At the r²SCAN level, La4Cu4O4Se3S [P4mm] (remark: without LO-TO splitting) shows a top optical phonon of 531 cm-1.
According to r²SCAN, BaCO3 [R3m] (remark: without LO-TO splitting) has a top optical phonon of 1412 cm-1. Experiment gives BaCO3 (Pnma) a highest zone-centre phonon of 1520 cm⁻¹ (unpolarised Raman).